Computed values

crystal & symmetry & system & theory & remark & maximum zone-center phonon frequency (no LO-TO splitting) [cm⁻¹] & measured \\
\hline
KCdP & P6$_{3}$/mmc & - & DFT-LDA & without LO-TO splitting & 293 & - \\
B$_{4}$AsSb$_{3}$ & R3m & - & DFT (r2SCAN) & without LO-TO splitting & 661 & - \\
WGe5C6 & C222 & at 12 GPa & PET-OMAD-S (machine-learned potential) & without LO-TO splitting & 824 & - \\
2H graphite (carbon) & - & +1.2% shear, axes [11$\bar{2}$0] and [0001] & rVV10 & doubtful: the differences between the cells may be largely numerical noise or rounding; without LO-TO splitting & 1560 & unstrained C (hexagonal graphite, P63/mmc): highest zone-centre phonon = 1588 cm⁻¹ (infrared spectroscopy) \\
ScIrNiIn & F$\bar{4}$3m & - & DFT (r2SCAN) & without LO-TO splitting & 247 & - \\
Rb$_{3}$CrO$_{3}$F$_{3}$ & R3 & lattice parameters set to Rb$_{3}$MoO$_{3}$F$_{3}$ values & CHGNet 0.3.0+D3(BJ) (machine-learned potential) & without LO-TO splitting & 862 & - \\
MgTiAuCu & F$\bar{4}$3m & - & EAM (force field) & without LO-TO splitting & 304 & - \\
Ti$_{2}$Rh$_{2}$SbAs & P$\bar{4}$m2 & - & hybrid DFT (HSE06) & without LO-TO splitting & 297 & - \\
InGa$_{3}$P$_{2}$Bi$_{2}$ & Amm2 & - & DFT (r2SCAN) & without LO-TO splitting & 312 & - \\
Pb$_{3}$Sn$_{3}$S$_{4}$Se$_{2}$ & P3m1 & +1% [0001] uniaxial strain & N12 & doubtful: the differences between the cells may be largely numerical noise or rounding; without LO-TO splitting & 230 & - \\
Ga5P3Sb2 & I-4m2 & - & DFT (PBEsol) & without LO-TO splitting & 348 & - \\
CdIn2SiN4 & I-42m & at 10 GPa & hybrid DFT (HSE06) & without LO-TO splitting & 852 & - \\